Calculated properties

Experiment gives unstrained Ni3Fe (Pm-3m) an ordered moment of 2.97 μB (for Fe, neutron diffraction). DFT-PBEsol gives awaruite (Ni₃Fe) ((001) in-plane biaxial strain of +2%) a density of states within about 0.2 eV of the Fermi level of 0.770 states/eV per atom, a spin polarisation near the Fermi level of -59.49 %, a largest spin moment on one atom of 2.850 μB, an energy relative to the unstrained cell of 6.854 meV/atom and a mean in-plane stress, positive in tension of 4.984 GPa.